Calculated properties

LiTl9Mn3F24 (P4/mmm) by r2SCAN+U -> average volume per atom 16.5 Å3/atom
NiP2O5F2 (C2) by r2SCAN+U -> computed band gap 4.04 eV
LiOs2P2 (I4/mmm) by r2SCAN -> average volume per atom 14.8 Å3/atom
KYMo2O8 (P422) by r2SCAN -> formation energy -2.56 eV per atom
LuInO3 (R3c) by r2SCAN -> formation energy -2.81 eV per atom
KNaNdNbO5 (P4/nmm) by r2SCAN -> average volume per atom 15.1 Å3/atom
CuPS3 (C2221) by r2SCAN, on the structure from r2SCANh -> r2SCAN electronic dielectric constant ε∞ 7.34
GdIrZn3Ga (Cmcm) by r2SCAN+rVV10 -> formation energy -0.38 eV per atom
TiP2O7 (R-3) by r2SCAN+rVV10 -> average volume per atom 13.4 Å3/atom
CsTi2Se4 (R-3m), spin polarisation off by PBE -> average volume per atom 28.9 Å3/atom
MoKrI3 (P63/mmc) by HSE06+D3 -> computed minimum direct band gap 2.67 eV, density 5.07 g/cm³
KAs2BrCl6 (Ima2) by HSE06 -> computed minimum direct band gap 4.17 eV
Li2PdH2 (I4/mmm) by r2SCAN -> lowest plasma frequency ωp along any direction 0.92 eV, largest principal plasma frequency 3.95 eV, rms group velocity of electrons at the Fermi energy 7.86 10⁵ m/s, electron mean free path–resistivity product λρ_0 37.5 10⁻¹⁶ Ω m², (ρλ)_min (best transport axis) 25.7 10⁻¹⁶ Ω m², resistivity times electron mean free path along the axis where the product is largest 469.2 10⁻¹⁶ Ω m²
Na2TlInF6 (Pc) by r2SCAN -> formation energy -2.73 eV per atom
CaFe2O4 (R3m) by r2SCAN -> density 4.26 g/cm³, atomization energy per atom 5.29 eV per atom [measured: CaFe2O4 (Pnma): density = 4.81 g/cm³]
Ag2CuMnO4 (C2/m) by PBE -> density 6.60 g/cm³, decomposition energy (negative if stable) -2 meV atom⁻¹, atomization energy per atom 3.95 eV per atom
AgPaSe3 (Cmcm) by mBJ -> computed TB-mBJ bandgap 0.12 eV
Cs2AgBSe4 (P-1) by HSE06 -> computed minimum direct band gap 2.63 eV
FeTaO4 (I41md) by PBE -> net magnetization 0.00 μB/atom
MgV2F6 (P21) by r2SCAN+U -> average volume per atom 12.0 Å3/atom
RbCr3O8 (C2/m) by r2SCAN+rVV10 -> average volume per atom 15.0 Å3/atom
Pb6Te5I2 (P1) by PBEsol -> net magnetization 0.00 μB/atom
TlPrTe2 (R-3m) by HSE06 (remark: 4f levels left out) -> computed minimum direct band gap 1.81 eV
KVMoO6 (Cm) by PBEsol, from the elastic constants -> vL (polycrystal) 4.46 km s⁻¹, S-wave velocity VS of the polycrystalline aggregate 2.47 km s⁻¹, Debye characteristic temperature from elastic data 312 K
BeAl2S4 (Fd-3m) by a fit to the RPA's screening (on r2SCAN's bands) -> screening parameter μ 1.33 Å⁻¹
Ta6Ni5B4 (Immm) by PBE -> average volume per atom 12.1 Å3/atom
BaAgZnSb2 (P4/nmm) by r2SCAN -> computed band gap 0.00 eV
RbBeP (Pnma) by r2SCAN+rVV10 -> formation energy -0.59 eV per atom
Tl2Fe2Mo2O13 (P312) by r2SCAN -> net magnetization 0.00 μB/atom
La2CoPtO6 (P21/c) by r2SCAN+U -> largest atom-resolved magnetic moment 2.56 Bohr magnetons, saturation magnetization 0.00 T, energy by which FM order is favored over the best competing order -3 meV per magnetic atom [measured: ordered moment = 2.8 μB (monoclinic double perovskite, for Co, 12 K, neutron powder diffraction)]
Cs2ZnBrCl3 (Pnma) by HSEsol -> density 3.62 g/cm³, decomposition energy (negative if stable) 7 meV atom⁻¹
LuHfNi4 (F-43m) by r2SCAN -> density 11.74 g/cm³, decomposition energy (negative if stable) 44 meV atom⁻¹, atomization energy per atom 5.32 eV per atom, total density of states (TDOS) at EF 0.63 per eV per atom